## tetragonal sodium magnesium zinc arsenide (Na2MgZnAs2) (P-4m2, tetragonal)
DFT-r2SCAN results
ΔEf: -0.68 eV atom⁻¹

## rhombohedral zirconium titanium nitride (ZrTiN2) (R-3m, rhombohedral), uniaxial strain ε = -3.6% along [11-20]
DFT-PBE results
mean atomic volume: 10.7 Å³ per atom

## tetragonal La2CoO4 (I4/mmm), -2% uniaxial strain along [100]
PET-OMat-S (machine-learned potential) results
strain energy per atom: 2.691 meV per atom
uniaxial normal stress (compression negative): -3.135 GPa

## trigonal MoSiC2 (P3m1, trigonal), +0.75% isotropic strain within the (0001) plane
DFT-r2SCAN results
mean atomic volume: 11.7 Å³ per atom

## rhombohedral titanium molybdenum nitride (Ti4MoN5) (R-3m, rhombohedral)
DFT-PBE results
lattice parameter along the a axis: 2.996 Å
lattice parameter c: 37.39 Å
ρ: 6.125 g/cm³
average nearest-neighbor distance: 2.122 Å

## rhombohedral In2PAs (R3m, rhombohedral)
GFN1-xTB (tight binding) results
relative energy vs. the Cm polymorph: 2.04 meV per atom

## rock-salt RbCl (Fm-3m, cubic)
GW (G0W0@PBE) results
calculated minimum direct band gap: 7.949 eV
measured: band gap = 8.3 eV

## wurtzite HgS (P63mc, hexagonal), ε = -3.6% along [11-20], all other strain components zero
DFT-PBE results
average nearest-neighbor distance: 2.566 Å
distance from sulfur to the closest atom in its first coordination shell: 2.566 Å
largest S–ligand distance in the first coordination shell: 2.572 Å

## orthorhombic titanium hafnium niobium oxide (TiHf2NbO8) (Cmm2, orthorhombic)
DFT-PBEsol results
remark: doubtful: it includes the strain energy of another functional's geometry
ΔEf: -3.14 eV atom⁻¹

## rhombohedral molybdenum sulfide (MoS2) (R3m, rhombohedral), same cell size and shape as MoSe2
GLLB-SC results
calculated VBM–CBM gap: 0.76 eV

## trigonal Mg2PBr (P3m1, trigonal)
GW (G0W0@PBE) results
calculated VBM–CBM gap: 2.86 eV

## Na2AuNbO4 (P-6m2)
AM05 results
remark: doubtful: the k-mesh, or the interpolation on it, may be too coarse
density of states N(E) averaged over approximately EF ± 0.2 eV: 0.162 states/eV per atom

## monoclinic MgH4ZnO4 (P2/m, monoclinic), +1.2% isotropic strain within the (100) plane
PBE+D4 results
strain energy per atom: 1.418 meV per atom
avg. in-plane stress (+ = tension): 2.255 GPa

## trigonal In2Ga2Se3Te (P3m1, trigonal)
DFT (LDA) results
ΔEf: -0.45 eV atom⁻¹

## rhombohedral scandium aluminum nitride (ScAlN2) (R-3m, rhombohedral)
SevenNet-0 (machine-learned potential) results
relative energy E_rel (reference: P4/mmm ordering): -81.33 meV per atom

## monoclinic rhodium tantalum oxide (RhTa3O8) (P2/m, monoclinic)
DFT-PBE results
mean atomic volume: 12.0 Å³ per atom

## tetragonal lanthanum yttrium aluminum oxide (LaYAl2O6) (P4/mmm, tetragonal)
MACE-MPA-0 (machine-learned potential) results
compression modulus: 194 GPa

## trigonal cadmium zinc selenide (CdZnSe2) (P3m1, trigonal)
DFT-PBE results
ρ: 5.230 g/cm³
average nearest-neighbor distance: 2.538 Å
lattice parameter along the a axis: 4.207 Å
lattice parameter c: 6.954 Å
closest interatomic contact involving cadmium: 2.642 Å

## NbSiC2 (P63mc)
DFT-PBEsol results
density of states N(E) averaged over approximately EF ± 0.2 eV: 0.410 states/eV per atom

## tetragonal zirconium lead germanide (ZrPb4Ge5) (I-4, tetragonal)
PET-OMat-S (machine-learned potential) results
mean atomic volume: 32.8 Å³ per atom

## orthorhombic BiSbO2Te2 (Cmmm, orthorhombic), P = 3 GPa
PET-OMat-S (machine-learned potential) results
mean atomic volume: 23.2 Å³ per atom

## orthorhombic intermetallic Lu3Pt2PdBi3 (Imm2, orthorhombic)
DFT-PBEsol results
ΔEf: -0.99 eV atom⁻¹

## Janus SnSSe, biaxially strained by +1% in the (0001) plane, cell otherwise fixed
PBEsol+D3(BJ) results
reciprocal of the direction-averaged inverse hole effective mass: 0.538 m₀
strain energy per atom: 1.957 meV per atom
avg. in-plane stress (+ = tension): 1.566 GPa

## rhombohedral aluminum oxide (Al2O3) (R-3, rhombohedral)
DFT-PBEsol results
mean atomic volume: 9.0 Å³ per atom
measured: Al2O3 (R-3c): volume = 8.49 Å³/atom (diffraction)